## AuCu3-type ThSn<sub>3</sub>
DFT-PBEsol results
G<sub>VRH</sub>: 35.35 GPa
VRH Young's modulus: 92.18 GPa
stiffness matrix element C11: 108.9 GPa
stiffness matrix element C12: 62.96 GPa
stiffness matrix element C44: 47.21 GPa
VRH Poisson's ratio: 0.304

## Ge4Te3Se (Pm-3m)
DFT-PBEsol results
G<sub>VRH</sub>: 45.09 GPa
VRH Young's modulus: 107.5 GPa
stiffness matrix element C11: 175.7 GPa
stiffness matrix element C12: -0.71 GPa
stiffness matrix element C44: 27.77 GPa
VRH Poisson's ratio: 0.192

## TlI (Fm-3m)
DFT (LDA) results
G<sub>VRH</sub>: 8.73 GPa
VRH Young's modulus: 23.18 GPa
VRH Poisson's ratio: 0.327

## Au<sub>5</sub>Ag<sub>2</sub> (R-3m, #166)
EAM (force field) results
G<sub>VRH</sub>: 30.86 GPa
VRH Young's modulus: 86.52 GPa
stiffness matrix element C11: 204.2 GPa
stiffness matrix element C12: 129.3 GPa
stiffness matrix element C13: 113.2 GPa
stiffness matrix element C33: 202.5 GPa

## Zr<sub>4</sub>MoN<sub>5</sub> (R-3m, #166)
MACE-MPA-0 (machine-learned potential) results
G<sub>VRH</sub>: 100.5 GPa
VRH Young's modulus: 264.4 GPa
stiffness matrix element C11: 375.5 GPa
stiffness matrix element C12: 170.7 GPa
stiffness matrix element C13: 184.1 GPa
stiffness matrix element C33: 319.1 GPa

## TiW<sub>2</sub> (Fmmm, #69)
CHGNet 0.3.0 (machine-learned potential) results
G<sub>VRH</sub>: 43.90 GPa
VRH Young's modulus: 124.8 GPa
VRH Poisson's ratio: 0.421
longitudinal acoustic velocity (polycrystalline average): 4.772 km/s
polycrystalline transverse sound velocity: 1.760 km/s
Debye temperature derived from elastic moduli: 234.9 K

## ZrTi<sub>3</sub>O<sub>8</sub> (Cmmm, #65)
rigid-ion Morse (force field) results
G<sub>VRH</sub>: 129.7 GPa
VRH Young's modulus: 328.3 GPa
VRH Poisson's ratio: 0.266
longitudinal acoustic velocity (polycrystalline average): 9.461 km/s
polycrystalline transverse sound velocity: 5.340 km/s
Debye temperature derived from elastic moduli: 794.1 K

## CaSc<sub>2</sub>FeO<sub>6</sub> (R-3, #148)
MACE-MPA-0 (machine-learned potential) results
G<sub>VRH</sub>: 47.62 GPa
VRH Young's modulus: 118.2 GPa
stiffness matrix element C11: 218.4 GPa
stiffness matrix element C12: 77.14 GPa
stiffness matrix element C13: 9.41 GPa
stiffness matrix element C33: 115.2 GPa

## YInAl2N4 (P2/m)
SevenNet-l3i5 (machine-learned potential) results
G<sub>VRH</sub>: 87.37 GPa
VRH Young's modulus: 227.7 GPa
VRH Poisson's ratio: 0.303
longitudinal acoustic velocity (polycrystalline average): 7.264 km/s
polycrystalline transverse sound velocity: 3.860 km/s
Debye temperature derived from elastic moduli: 575.6 K

## Sc5YN6 (C2/m)
DFT-PBEsol results
G<sub>VRH</sub>: 153.9 GPa
VRH Young's modulus: 368.5 GPa
VRH Poisson's ratio: 0.197
longitudinal acoustic velocity (polycrystalline average): 9.304 km/s
polycrystalline transverse sound velocity: 5.714 km/s
Debye temperature derived from elastic moduli: 827.6 K

## Sr<sub>3</sub>Ru<sub>2</sub>SnO<sub>9</sub> (P4/mmm, #123)
MACE-MPA-0 (machine-learned potential) results
G<sub>VRH</sub>: 68.84 GPa
VRH Young's modulus: 180.3 GPa
stiffness matrix element C11: 249.9 GPa
stiffness matrix element C12: 110.0 GPa
stiffness matrix element C13: 110.9 GPa
stiffness matrix element C33: 256.6 GPa

## Y<sub>4</sub>PSe<sub>3</sub> (Pm-3m, #221)
DFT-PBE results
G<sub>VRH</sub>: 43.34 GPa
VRH Young's modulus: 110.5 GPa
stiffness matrix element C11: 197.6 GPa
stiffness matrix element C12: 23.56 GPa
stiffness matrix element C44: 26.08 GPa

## GaAlPSb (Pmm2, #25)
DFT-PBE results
G<sub>VRH</sub>: 36.49 GPa
VRH Young's modulus: 90.96 GPa
VRH Poisson's ratio: 0.246
empirical-model Hv: 5.510 GPa
longitudinal acoustic velocity (polycrystalline average): 5.136 km/s

## Na<sub>6</sub>S<sub>5</sub>O (P3, #143)
MACE-MPA-0 (machine-learned potential) results
G<sub>VRH</sub>: 12.21 GPa
VRH Young's modulus: 31.80 GPa
stiffness matrix element C11: 47.99 GPa
stiffness matrix element C12: 23.19 GPa
stiffness matrix element C13: 12.15 GPa
stiffness matrix element C33: 51.41 GPa

## SnGe<sub>7</sub>Si<sub>4</sub> (Cm, #8)
PET-OMat-S (machine-learned potential) results
G<sub>VRH</sub>: 44.78 GPa
VRH Young's modulus: 108.2 GPa

## B3 beryllium monosulfide
DFT-PBEsol results
G<sub>VRH</sub>: 66.08 GPa
VRH Young's modulus: 161.5 GPa
stiffness matrix element C11: 159.8 GPa
stiffness matrix element C12: 65.48 GPa
stiffness matrix element C44: 82.81 GPa

## MoWO<sub>5</sub> (Amm2, #38)
SevenNet-0 (machine-learned potential) results
G<sub>VRH</sub>: 50.76 GPa
VRH Young's modulus: 137.9 GPa

## CdHg<sub>2</sub>Te<sub>3</sub> (C222, #21)
Stillinger-Weber (force field) results
G<sub>VRH</sub>: 16.15 GPa
VRH Young's modulus: 42.99 GPa

## Ba10InAl10Sb (Pmm2)
MACE-MPA-0 (machine-learned potential) results
G<sub>VRH</sub>: 18.13 GPa
VRH Young's modulus: 45.33 GPa
VRH Poisson's ratio: 0.250
longitudinal acoustic velocity (polycrystalline average): 3.532 km/s
polycrystalline transverse sound velocity: 2.040 km/s
Debye temperature derived from elastic moduli: 211.2 K

## HfPdSi<sub>2</sub> (Pmc2<sub>1</sub>, #26)
PET-OMat-S (machine-learned potential) results
G<sub>VRH</sub>: 39.60 GPa
VRH Young's modulus: 107.6 GPa
VRH Poisson's ratio: 0.359
longitudinal acoustic velocity (polycrystalline average): 4.554 km/s
polycrystalline transverse sound velocity: 2.136 km/s
Debye temperature derived from elastic moduli: 282.3 K

## Cu2ZnSnS4 (I-42m)
PET-MAD-S 1.6 (machine-learned potential) results
G<sub>VRH</sub>: 29.00 GPa
VRH Young's modulus: 76.80 GPa
stiffness matrix element C11: 93.59 GPa
stiffness matrix element C12: 63.54 GPa
stiffness matrix element C13: 60.68 GPa
stiffness matrix element C33: 97.50 GPa

## HfWO4 (I-4m2)
PET-OMat-S (machine-learned potential) results
remark: doubtful: it relaxed to a cell whose proportions differ from the given one's by over 8%
G<sub>VRH</sub>: 33.23 GPa
VRH Young's modulus: 93.79 GPa
stiffness matrix element C11: 346.4 GPa
stiffness matrix element C12: 129.3 GPa
stiffness matrix element C13: 124.1 GPa
stiffness matrix element C33: 199.3 GPa

## In<sub>2</sub>Ga<sub>3</sub>AlP<sub>6</sub> (P3m1, #156)
GFN1-xTB (tight binding) results
G<sub>VRH</sub>: 33.94 GPa
VRH Young's modulus: 87.88 GPa
stiffness matrix element C11: 116.9 GPa
stiffness matrix element C12: 49.91 GPa
stiffness matrix element C13: 40.24 GPa
stiffness matrix element C33: 149.6 GPa

## InSc<sub>3</sub>N<sub>4</sub> (Cmmm, #65)
PET-OMAD-S (machine-learned potential) results
G<sub>VRH</sub>: 127.1 GPa
VRH Young's modulus: 313.8 GPa
VRH Poisson's ratio: 0.235
longitudinal acoustic velocity (polycrystalline average): 8.148 km/s
polycrystalline transverse sound velocity: 4.797 km/s
Debye temperature derived from elastic moduli: 701.4 K

## boron nitride (F-43m, #216)
PBEsol+D3(BJ) results
G<sub>VRH</sub>: 395.6 GPa
VRH Young's modulus: 888.3 GPa
stiffness matrix element C11: 803.1 GPa
stiffness matrix element C12: 187.0 GPa
stiffness matrix element C44: 467.8 GPa
expt.: shear modulus = 405 GPa (cubic, polycrystal, 298 K), Young's modulus = 847 GPa (cubic), C11 = 820 GPa (cubic, 298 K), C12 = 190 GPa (cubic, 298 K), C44 = 480 GPa

## TiRuNiGa (P4mm, #99)
PET-OMat-S (machine-learned potential) results
G<sub>VRH</sub>: 77.61 GPa
VRH Young's modulus: 202.9 GPa
stiffness matrix element C11: 269.6 GPa
stiffness matrix element C12: 138.4 GPa
stiffness matrix element C13: 116.2 GPa
stiffness matrix element C33: 301.5 GPa

## diberyllium carbide (Fm-3m, #225)
DFT (LDA) results
G<sub>VRH</sub>: 246.8 GPa
VRH Young's modulus: 535.9 GPa
stiffness matrix element C11: 600.7 GPa
stiffness matrix element C12: 23.05 GPa
stiffness matrix element C44: 222.2 GPa
expt.: Young's modulus = 350 GPa

## FePdB<sub>2</sub> (Amm2, #38)
PET-OMat-S (machine-learned potential) results
G<sub>VRH</sub>: 89.30 GPa
VRH Young's modulus: 236.1 GPa

## NaCl-type zinc monosulfide
optB88-vdW results
G<sub>VRH</sub>: 47.03 GPa
VRH Young's modulus: 119.8 GPa
stiffness matrix element C11: 141.7 GPa
stiffness matrix element C12: 61.45 GPa
stiffness matrix element C44: 52.27 GPa
VRH Poisson's ratio: 0.274
expt.: ZnS (phase not stated): shear modulus = 33 GPa (ceramic, 293 K, polycrystal average computed from measured single-crystal data), Young's modulus = 74 GPa, Poisson's ratio = 0.28

## PdFeTe<sub>2</sub>Se<sub>2</sub> (P2/m, #10)
PET-OMat-S (machine-learned potential) results
remark: doubtful: it relaxed to a cell whose proportions differ from the given one's by over 8%
G<sub>VRH</sub>: 13.47 GPa
VRH Young's modulus: 35.73 GPa

## ZrW<sub>2</sub>Mo (P2/m, #10)
EAM (force field) results
G<sub>VRH</sub>: 105.8 GPa
VRH Young's modulus: 275.3 GPa
VRH Poisson's ratio: 0.301
longitudinal acoustic velocity (polycrystalline average): 5.240 km/s
polycrystalline transverse sound velocity: 2.795 km/s
Debye temperature derived from elastic moduli: 361.5 K

## magnesium monoxide (F-43m, #216)
DFT-PBEsol results
G<sub>VRH</sub>: 46.23 GPa
VRH Young's modulus: 123.1 GPa
stiffness matrix element C11: 147.9 GPa
stiffness matrix element C12: 108.9 GPa
stiffness matrix element C44: 81.34 GPa
expt.: MgO (cubic, Fm-3m): shear modulus = 130.3 GPa; MgO (rock-salt, Fm-3m): Young's modulus = 300 GPa